DFT-PBEsol predicts that the (10-10) surface of Hf2TiC3 [P-3m1] (5.5 Å film) has a work function of 3.8 eV.
DFT (LDA) predicts that the (001) facet of lautite (CuAsS) (8.0 Å thin film) (remark: doubtful: it includes the strain energy of another functional's geometry) has a surface energy of 1.3 J/m2.
HSE06@PBE gives CdZnSSe [Pmm2] (under +0.75% of biaxial strain in the (100) plane ({100} on the underlying tetragonal axes)) a calculated widest gap near the Fermi level of 1.840 eV and a calculated gap between filled and empty levels of 1.840 eV. Experiment gives Cd0.5Zn0.5S0.5Se0.5 (wurtzite, P63mc) a band gap of 2.43 eV (film, 300 K, optical transmission).
DFT-PBEsol predicts that a neutral Nb vacancy (next to 4 C and 2 N) in Nb2CN [Pmm2] (32-atom host supercell) has a mean outward shift of the defect site's first shell of neighbours of 0.149 Å and a largest shift of a host atom of 0.183 Å.
DFT (r2SCAN) predicts that TiPdSi2 [Pmn21] has a density of states within about 0.2 eV of the Fermi level of 0.381 states/eV per atom.
DFT-PBE gives TiCoSi [Pnma] a density of states within about 0.4 eV of the Fermi level of 0.792 states/eV per atom.
hybrid DFT (HSE06) gives Sn3SSeTe [P3m1] a calculated band gap of 0.4 eV.
DFT-PBE predicts that Si on the P site in Mg2PBr [R3m] (substituted fraction x = 1/7) has a net spin moment of the cell of 1 μB and a largest spin moment on one atom of 0.156 μB.
HSE03 gives a neutral Se-on-S antisite (site 1 of 3) in a sheet of Sn2S3Se (36-atom cell) an ionization potential of 6.6 eV.
DFT (LDA) predicts that a nanosheet of thallium(I) oxide (Tl2O) [R-3m] (3-layer) has a calculated band gap of 0.7 eV.
DFT (LDA) gives a neutral Li interstitial in PbCdSeTe [R3m] (28-atom cell, from the pure elements) (remark: doubtful: it includes the strain energy of another functional's geometry) a formation energy of -1.1 eV.
DFT-PBEsol gives a neutral Cu interstitial in HfZr2TiO8 [I-4] (24-atom cell) a net spin moment of the cell of 1 μB and a largest spin moment on one atom of 0.409 μB.
SevenNet-0 (machine-learned potential) predicts that a neutral Hf vacancy in hafnium nitride (HfN) [P63/mmc] (supercell of 36 atoms, under hafnium-rich conditions) has a formation energy of 3.2 eV.
DFT (r2SCAN) gives the ZrSnS4(110) surface [Imma] (5.1 Å thin film) an electron affinity of 4.9 eV.
HSE06+D3(BJ) predicts that β-Si3N4 [P63/m] has a calculated widest gap near the Fermi level of 5.778 eV and a calculated gap between filled and empty levels of 5.778 eV. Experiment gives Si3N4 (amorphous) a band gap of 5.0 eV (approximate value).
DFT-PBE gives the (100) surface of Hf3ZrN4 [Imm2] (7.8 Å film) a density of states within about 0.2 eV of the Fermi level of 0.562 states/eV per atom.
DFT-PBEsol predicts that Bi on the Ge site (next to 3 C and 1 Si) in Ge2Si9C [P3m1] (substituted fraction x = 1/6) has a lattice constant a of 3.772 Å, a lattice constant c of 18.69 Å, a mean distance from the doped site to its 4 nearest neighbours of 2.668 Å and a change in volume per atom of 1.599 %.
HSE06@PBE gives the (110) surface of ZnO [F-43m] (9.7 Å film) an electron affinity of 4.6 eV. When ZnO (P63mc) is measured, the electron affinity is 4.5 eV.
DFT (r2SCAN) predicts that the FeB-type manganese monoboride(001) surface [Pnma] (4.1 Å thin film) (remark: doubtful) has a work function of 4.5 eV.
r²SCAN+D3(BJ) predicts that neutral Nb on the W site in NbWSe4 [P-6m2] (24 atoms per supercell, pure elements as reference) has a formation energy of -1.1 eV.
DFT (r2SCAN) gives the NaCl-type scandium monosulfide(001) surface (12.9 Å thin film) (remark: doubtful: it includes the strain energy of another functional's geometry) a surface energy of 0.5 J/m2.
HSEsol predicts that a (10-10)-oriented film of TaNb2N3 (thickness ≈ 7 Å, indexed as {11-20} in the underlying hexagonal cell) has a work function of 4.3 eV.
HSE06@PBE predicts that the ordered In0.75Al0.25P(010) surface [Cm] (10.3 Å thin film) has an electron affinity of 3.9 eV.
DFT-PBEsol predicts that N on the C site (site 2 of 2) in Si2CGe [R3m] (substituted fraction x = 1/8) has a density of states within about 0.4 eV of the Fermi level of 0.232 states/eV per atom.
MACE-MPA-0 (machine-learned potential) gives MgInAl10 [C2/m] a shear modulus (Hill average) of 22.45 GPa, a Young's modulus (Hill average) of 61.00 GPa, a highest zone-centre vibration of the computed cell of 282.4 cm⁻¹ and an energy of mixing from InAl5 and MgAl5 in the P2/m structure of -8.995 meV/atom.
MACE-MPA-0 (machine-learned potential) gives a neutral Si vacancy (site 9 of 11) in GeSi11 [P3m1] (36-atom cell, Si-rich) a formation energy of 2.8 eV.
DFT-PBEsol predicts that the NaBiSe2(001) surface [Fd-3m] (15.1 Å thin film) (remark: doubtful: it includes the strain energy of another functional's geometry) has a surface energy of 0.3 J/m2.
DFT (LDA) predicts that the VTaNbC3(010) surface [Imm2] (4.4 Å thin film) has a density of states within about 0.2 eV of the Fermi level of 0.422 states/eV per atom.
DFT-PBEsol gives the ordered NiP0.5As0.5(010) surface [C2/m] (3.5 Å thin film) a work function of 4.8 eV.
DFT-PBEsol gives Ge substituting for Si (5-fold site) in LaIrSi3 [I4mm] (1 in 15) a substitution energy of 0.2 eV.
DFT-PBEsol predicts that the (001) surface of MgHg2 [C2/m] (20.3 Å film) has a mean distance to the nearest neighbour of 2.929 Å, a distance between the film's outermost nuclei of 18.85 Å and a shortest distance between two atoms of 2.866 Å.
r²SCAN+D3(BJ)-ATM predicts that NbWS2Se2 [Cm] has a density of states within about 0.2 eV of the Fermi level of 0.454 states/eV per atom.